When BaRuY3 (P63/mmc) is calculated with r2SCAN meta-GGA, the lattice parameter along the a axis is 7.907 Å, the c lattice constant is 6.255 Å, the density ρ is 4.953 g/cm^3, the mean distance to the closest neighbouring atom is 2.963 Å and the smallest interatomic separation is 2.729 Å. We ran DFT (PBEsol) on Cu3Ga9In2La6Zn10 (P2) (small pair separation) (remark: doubtful: the average over energy may be far from the value at the Fermi level itself, and can even change the other way) and found that its average DOS within approximately ±0.4 eV of the Fermi level is 0.397 states/eV per atom. We ran DFT (PBEsol) on a Pb dopant on a Bi site (Pb_Bi) in AgBiFr2I6 (Fm-3m) (1 out of 4) (remark: doubtful) and found that its substitution energy E_sub is -0.06 eV. We ran HSE06 hybrid DFT on a neutral Ta interstitial (Ta_i) in BRu3Ta (Pm-3m) (40 atoms per supercell, pure elements as reference) (remark: doubtful: it includes the strain energy of another functional's geometry) and found that its E_form is 4.67 eV. When BaHfP2O8 (C2/m) is calculated with HSE06 hybrid DFT (remark: doubtful), the hole eff. mass (directional harmonic avg.) is 2.584 m_0. When Bi3Sb3S2Te7 (P1) is calculated with rVV10, the volume per atom is 33.2 Å3/atom. We ran HSE06 hybrid DFT on the (110) facet of MoNb5 (P4/mmm) (d_slab = 4.6 Å) (remark: doubtful: it includes the strain energy of another functional's geometry) and found that its surface energy γ is 2.47 J/m2. When a neutral missing Se atom (v_Se) in ordered Hg0.75Zn0.25Se (I-42m) (32 atoms per supercell, pure elements as reference) is calculated with r2SCAN meta-GGA, the E_form is 1.68 eV. When a (110)-oriented film of CdSb2Si (slab thickness of about 9 Å, indexed in the ordered cell, Sb atoms nearest the surface replaced with Bi) is calculated with SG4, the calculated E_gap is 0.15 eV. We ran TM on Mo2TaVW4 (P-4m2) and found that its average DOS within approximately ±0.4 eV of the Fermi level is 0.455 states/eV per atom. We ran PET-MAD-S 1.6 (machine-learned potential) on Cd3MgY2Zn (Cm) and found that its E_f is -0.33 eV per atom. We ran HSEsol on a (10-10)-oriented film of Ir3Mg2Sb (slab thickness of about 8 Å, surface indexed in the ordered cell) and found that its workfunction is 4.26 eV. When the (110) surface of V2CoPd (P4/mmm) (7.4 Å film) is calculated with DFT (PBEsol), the average DOS within approximately ±0.2 eV of the Fermi level is 1.134 states/eV per atom. When a (100)-oriented film of CoSn2 (about 13 Å thick, with scandium in place of the outermost tin) is calculated with DFT (PBEsol), the workfunction is 2.67 eV. When a neutral missing Si atom (v_Si) (next to 4 Ir) in Ir3Si7 (Im-3m) (Ir-rich environment, 40 atoms per supercell) is calculated with r2SCAN meta-GGA, the E_form is 0.18 eV. We ran r2SCAN meta-GGA on a K dopant on a Ba site (K_Ba) in BaHgS4Sn (Ama2) (1 out of 4) and found that its calculated maximum bandgap in the neighbourhood of the Fermi energy is 2.358 eV and its calculated HOMO-LUMO energy gap ΔEHL is 0.000 eV. As measured, undoped BaHgS4Sn (Ama2) has a band gap of 2.77 eV (powder).